lithium silver lead chloride LiAgPb₂Cl₆ (R3) by TASK -> calculated smallest direct gap 4.650 eV
HgZn4S5 (I-4), +1.6% biaxial strain in the (001) plane, other dimensions held by DFT (r2SCAN) -> static dielectric constant 10.9
beryllium carbide BeC₂ (P4₂/mnm) by evGW0@r2SCAN -> calculated smallest direct gap 3.619 eV
tetragonal SiS₂, +1.6% biaxial strain in the (001) plane by GW (G₀W₀@r2SCAN) -> calculated band gap 4.85 eV
kawazulite (Bi₂Te₂Se), +5.4% shear strain between [11-20] and [1-100] by rev-vdW-DF2 (remark: doubtful: the gap is so narrow that the bands may be crossed or inverted) -> calculated smallest direct gap 0.069 eV [experimental value: unstrained Bi2Te2Se (kawazulite, rhombohedral tetradymite-type, R-3m): band gap 0.3 eV (single crystal, 295 K, infrared reflectance with Kramers-Kronig analysis)]
cesium strontium hydride Cs₂SrH₄ (I4/mmm), on the lattice of Cs2CaH4 by DFT (PBEsol) -> static dielectric constant 12.1
niobium oxide Nb₂O₅ (C2/m), +3% uniaxial strain along [001], other dimensions held by HSE12s -> calculated band gap 4.25 eV [experimental value: Nb2O5 (phase not stated): band gap 3.4 eV (n-type)]
Al₂NP (R3m) by vdW-DF2 -> shear modulus (Hill average) 63.07 GPa, Young's modulus (Hill average) 156.6 GPa, elastic constant C11 180.7 GPa, elastic constant C12 57.46 GPa, elastic constant C13 44.71 GPa, elastic constant C33 259.5 GPa
intermetallic Ta₂Ru (P3̄m1) by DFT (PBEsol) -> resistivity at 300 K 12.9 μΩ cm
NbAu3 (P4/mmm) by r2SCAN+rVV10 -> volume 17.3 Å³ per atom
hafnium tantalum carbide HfTaC₂ (P4/mmm) by DFT (PBEsol) -> bulk modulus 301 GPa
Zr2TaRh (P4/mmm) by WC -> density of states within about 0.2 eV of the Fermi level 0.887 states/eV per atom, mean Fermi velocity 3.777 10⁵ m/s
magnesium copper fluoride MgCuF₄ (P2₁/c), on the lattice of MgAgF4 by hybrid DFT (HSE06) -> calculated band gap 4.80 eV
Ge₃Si₁₁ (R3m) by DFT (r2SCAN) -> formation energy 0.01 eV per atom
SbSO (I4/mmm), -2% uniaxial strain along [110] by HISS (remark: doubtful) -> calculated band gap 0.69 eV
gold copper indium telluride AuCuIn₂Te₄ (I4̄) by HISS+SOC -> calculated band gap 0.72 eV
magnesium lutetium oxide MgLu₃O (Pmmm), on the lattice of MgSc3O by DFT (PBEsol) -> resistivity at 300 K 26.9 μΩ cm
Pt3SeS3Te2 (P3m1), +2.4% biaxial strain in the (0001) plane by rVV10 -> volume 21.9 Å³ per atom
MnFeB2 (Amm2) by SCAN -> net magnetic moment 1.10 μB per atom [experimental value: MnFeB2 (alloy, Pnma): saturation moment per atom 0.6816 μB (magnetometry)]
Y2LuAlO6 (R-3), +2% biaxial strain in the (10-10) plane by HSE06+BSE -> refractive index at 589 nm with excitons 2.077
B20 NiSi, -2.4% uniaxial strain along [001] by PET-MAD-S 1.6 (machine-learned potential) -> volume 11.2 Å³ per atom [experimental value: unstrained NiSi (Pnma): volume 12.09 Å³/atom (diffraction)]
Nb (Fddd), -0.75% biaxial strain in the (010) plane by DFT (r2SCAN) -> density of states within about 0.2 eV of the Fermi level 1.059 states/eV per atom, mean Fermi velocity 5.828 10⁵ m/s, energy relative to the unstrained cell 1.351 meV/atom, mean in-plane stress, positive in tension -1.562 GPa
intermetallic VMnAl₂ (F4̄3m) by DFT (PBEsol) -> lowest optical phonon at the zone centre (negative if imaginary) 211.0 cm⁻¹
MgCd₂S₂Se (Imm2) by GLLB-SC -> calculated smallest direct gap 2.804 eV
lithium rhodium fluoride LiRhF₄ (Cmmm), +2.4% uniaxial strain along [010], other dimensions held by Hartree-Fock+SOC -> energy relative to the unstrained cell 0.663 meV/atom, uniaxial stress, positive in tension 0.708 GPa
ordered Sn₀.₂₅Ge₀.₁₂₅Si₀.₆₂₅ (P3m1), +1.6% biaxial strain in the (0001) plane by hybrid DFT (HSE06) (remark: without LO-TO splitting) -> highest zone-center phonon frequency 465 cm⁻¹
Zr₃TeSe₅ (P31m) by r2SCAN+D3(BJ) -> lowest optical phonon at the zone centre (negative if imaginary) 65.39 cm⁻¹
SrPbP (P4/nmm) by MACE-MPA-0 (machine-learned potential) -> shear modulus (Hill average) 15.19 GPa, Young's modulus (Hill average) 39.19 GPa, elastic constant C11 66.28 GPa, elastic constant C12 33.68 GPa, elastic constant C13 17.91 GPa, elastic constant C33 33.46 GPa
ordered InP₀.₈Sb₀.₂ (R3m) by DFT (r2SCAN) (remark: doubtful) -> mean lattice thermal conductivity at 300 K 15.41 W/(m K), lattice thermal conductivity along the c axis at 300 K 9.186 W/(m K), mean lattice thermal conductivity at 300 K with a single isotope of each element 15.48 W/(m K)
potassium rubidium thallium oxide KRbTl₂O₂ (Cm), -0.8% biaxial strain in the (010) plane by DFT (r2SCAN) -> energy relative to the unstrained cell 0.500 meV/atom, mean in-plane stress, positive in tension -0.407 GPa
CsK₂RbAu₂P₂ (Pm), -1% biaxial strain in the (001) plane by hybrid DFT (HSE06) -> volume 31.2 Å³ per atom
intermetallic LaCo (R3̄m) by optB88-vdW (remark: without LO-TO splitting) -> highest zone-center phonon frequency 239 cm⁻¹